Simulation summary

Task: estimate the r²SCAN result for Ba4PI4Br (C2/m).
Answer: volume 46.5 Å^3/atom

Task: estimate the MACE-MPA-0 (machine-learned potential) result for TiPdAl (P6_3/mmc).
Answer: compression modulus 129 GPa

Q: What does HSE12s give for LaCo2As2 (Fmmm)?
A: The theoretical E_gap is 0.00 eV.

Task: estimate the GGA-PBEsol result for NaAgS (Cmme).
Answer: hole eff. mass (directional harmonic avg.) 0.811 mₑ, modulus of rigidity (Hill average) 6.93 GPa, VRH Young's modulus 19.33 GPa, VRH Poisson's ratio 0.394 and longitudinal wave speed cL in a polycrystal 3.217 km/s

Q: What does GGA-PBEsol give for Cu2InSnSb2 (R3m) (on the lattice of Au2InSnSb2)?
A: The lowest ω_opt(Γ) (< 0 if imaginary) is 44.15 1/cm.

Q: What does rev-vdW-DF2 give for Sn3C3Pb2 (R3m)?
A: The volume is 22.3 Å^3/atom.

Task: estimate the GGA-PBEsol result for CaLaPdAg (Amm2).
Answer: DOS near EF (about ±0.2 eV) 0.694 states/eV per atom, avg. Fermi velocity vF 4.043 10⁵ m/s, modulus of rigidity (Hill average) 20.07 GPa, VRH Young's modulus 53.84 GPa, directionally averaged bare plasma frequency 3.777 eV and bulk resistivity × MFP, directional mean 16.50 10⁻¹⁶ Ω m²

Task: estimate the HSE result for TiIrAg2 (P4/mmm) (remark: doubtful: it includes the strain energy of another functional's geometry).
Answer: ΔEf -0.08 eV/atom

Q: What does GGA-PBEsol give for Zr2InAlC (P4/mmm)?
A: The DOS near EF (about ±0.2 eV) is 0.637 states/eV per atom, the directionally averaged bare plasma frequency is 4.667 eV, the intraband plasma energy for polarisation parallel to the basal plane is 4.683 eV, the intraband plasma frequency ωp (E ∥ c) is 4.635 eV, the bulk resistivity × MFP, directional mean is 11.38 10⁻¹⁶ Ω m² and the (ρλ)_ab is 12.06 10⁻¹⁶ Ω m².

Q: What does GGA-PBEsol give for SrGaB2S2O4 (P-1)?
A: The volume is 13.6 Å^3/atom.

Task: estimate the r²SCAN result for Rb3TlCl4 (I4/mmm) (+3% biaxial strain in the (100) plane).
Answer: theoretical lowest direct bandgap 4.280 eV

Q: What does GGA-PBEsol give for AgLaRu2Ge2 (P4mm)?
A: The elastic tensor component C33 is 175.4 GPa, the elastic tensor component C44 is 6.04 GPa, the directionally averaged bare plasma frequency is 2.133 eV, the intraband plasma energy for polarisation parallel to the basal plane is 2.399 eV, the intraband plasma frequency ωp (E ∥ c) is 1.462 eV and the bulk resistivity × MFP, directional mean is 35.14 10⁻¹⁶ Ω m².

Task: estimate the LDA result for HgSn2Se2Te (P3m1).
Answer: DOS near EF (about ±0.2 eV) 0.353 states/eV per atom

Task: estimate the LDA result for Al7As5Sb2 (R3m) (at 6 GPa).
Answer: theoretical lowest direct bandgap 0.807 eV

When unstrained SnS2 (CdI2 type, P-3m1) is measured, the smallest direct gap is 2.88 eV (single crystal, forbidden direct transitions, optical absorption).
Q: What does GW (G0W0 from r²SCAN) give for 4H-SnS2 (P6_3mc) (+5.4% shear strain between [0001] and [1-100])?
A: The theoretical lowest direct bandgap is 2.752 eV.

Experiment gives Mo3Al (Pm-3n) a density of 8.2 g/cm³ and a = 4.95 Å (A15).
Task: estimate the r²SCAN result for A15 Mo3Al (Pm-3n).
Answer: density ρ 8.645 g cm⁻³, avg. NN distance rNN 2.546 Å, a 4.945 Å and average nearest-neighbor distance around Al (CN = 12) 2.765 Å

Task: estimate the GGA-PBEsol result for TiSiC2 (Pmc2_1) (remark: doubtful: it relaxed to a cell whose proportions differ from the given one's by over 8%).
Answer: volume 11.0 Å^3/atom

Q: What does HSE12s give for SrAgIn (Imm2) (-2.25% biaxial strain in the (001) plane)?
A: The DOS near EF (about ±0.2 eV) is 0.517 states/eV per atom, the strain energy Es is 6.193 meV atom⁻¹ and the average in-plane stress (tensile positive) is -1.394 GPa.

Q: What does HSE give for D022 TaPd3 (I4/mmm) (+1.5% biaxial strain in the (001) plane)?
A: The lowest ω_opt(Γ) (< 0 if imaginary) is 112.4 1/cm.

Q: What does PET-MAD-S 1.6 (machine-learned potential) give for CsNbCl6 (R-3) (at 8 GPa)?
A: The volume is 22.7 Å^3/atom.

Q: What does r²SCAN give for Ag2CdGeTe2Se2 (C2) (+1.5% biaxial strain in the (100) plane)?
A: The maximum first-shell bond length around silver is 2.785 Å and the strain along the (100) plane normal is -2.118 %.

Q: What does EV93 give for CsRbPtH2 (R3m)?
A: The average electronic part of the relative permittivity is 3.187, the zero-frequency electronic refractive index (directional average) is 1.785 and the extraordinary minus ordinary refractive index is -0.113.

Q: What does r²SCAN+D3(BJ) give for ordered ScSi0.5Ge0.5Te3 (R3)?
A: The ΔEf is -0.80 eV/atom.

In experiments on unstrained SnSe (orthorhombic GeS type, Pnma), the band gap is 0.9 eV.
Q: What does mTASK give for α-SnSe (Pnma) (+1.6% uniaxial strain along [100])?
A: The theoretical E_gap is 1.36 eV.